Calculated properties

Experimentally, AgNO3 (Pbca) has a formation enthalpy of -120.7 kJ/mol (298 K).
Q: What does MACE-MPA-0+D3(BJ) (machine-learned potential) give for silver(I) nitrate in R-3c, rhombohedral?
A: The ΔH_f is -0.45 eV per atom.

Task: estimate the PET-OMAD-S (machine-learned potential) result for strontium trisulfide in Aea2, orthorhombic.
Answer: ΔH_f -1.08 eV per atom

Task: estimate the HSE06 result for CdHg2ZnTeS3 in Cm.
Answer: ΔH_f -0.46 eV per atom

Q: What does rev-vdW-DF2 give for CuSr2Si in Amm2, orthorhombic?
A: The ΔH_f is -0.27 eV per atom.

Task: estimate the HSE06 result for kesterite ZnCu2GeTe4.
Answer: ΔH_f -0.31 eV per atom

Task: estimate the PBEsol+D3 result for AlGa3S4F4 in P3m1.
Answer: ΔH_f -1.67 eV per atom

Q: What does PET-OMAD-S (machine-learned potential) give for Zn3Cu2Mg in P6/mmm, hexagonal?
A: The ΔH_f is -0.11 eV per atom.

Q: What does r²SCAN give for Al4Ga3N7 in R3m, rhombohedral?
A: The ΔH_f is -1.19 eV per atom.

Q: What does TM give for SnCd4Te5 in I4/mmm, tetragonal?
A: The ΔH_f is -0.29 eV per atom.

Q: What does PBEsol give for RhAsSe in P213, cubic?
A: The ΔH_f is -0.62 eV per atom.

Task: estimate the HSE06 result for V2Ru in P-3m1.
Answer: ΔH_f -0.47 eV per atom

Q: What does SG4 give for YKSe2 in R3m, rhombohedral?
A: The ΔH_f is -1.70 eV per atom.

Task: estimate the vdW-DF-cx result for PdPt3Si2 in Cm, monoclinic.
Answer: ΔH_f -0.61 eV per atom

Task: estimate the HSE06 result for MoNi3 in P63/mmc (remark: doubtful: it includes the strain energy of another functional's geometry).
Answer: ΔH_f 0.16 eV per atom

Task: estimate the rVV10 result for WOI4 in I4/m, tetragonal.
Answer: ΔH_f -0.99 eV per atom

Task: estimate the PET-MAD-S 1.6 (machine-learned potential) result for Fr2PI3Br2 in Cm, monoclinic.
Answer: ΔH_f -1.17 eV per atom

Q: What does r²SCAN-L give for CdCa2TeO6 in R3, rhombohedral?
A: The ΔH_f is -2.10 eV per atom.

Task: estimate the LAK result for CuGe2P3 in Imm2, orthorhombic (remark: doubtful: it includes the strain energy of another functional's geometry).
Answer: ΔH_f -0.13 eV per atom

Task: estimate the r²SCAN result for Ti4O5 in I4/m, tetragonal.
Answer: ΔH_f -2.96 eV per atom

Task: estimate the MACE-MPA-0 (machine-learned potential) result for CuAg3Cl4 in I-42m, tetragonal.
Answer: ΔH_f -0.54 eV per atom

Task: estimate the r²SCAN+SOC result for Hf3S3Se2Te in Cm (remark: doubtful: it includes the strain energy of another functional's geometry).
Answer: ΔH_f -1.58 eV per atom

Experiment gives CoZr2 (I4/mcm) a formation enthalpy of -79.19 kJ/mol, or -0.2736 eV/atom (298 K, direct synthesis calorimetry).
Task: estimate the RPA@r²SCAN result for CoZr2 in I4/mcm, tetragonal.
Answer: ΔH_f -0.21 eV per atom

Q: What does PET-OMat-S (machine-learned potential) give for MgNa2Cl4 in Cmmm, orthorhombic?
A: The ΔH_f is -2.00 eV per atom.

Task: estimate the MS-PBEl result for Hg4S3Se in I4/mmm, tetragonal.
Answer: ΔH_f 0.10 eV per atom